K3FeSe3 (P21/c): theory against experiment

Volume
- calculated, r2SCAN+rVV10: 29.84 Å³/atom
- experiment: 30.46 Å³/atom (diffraction)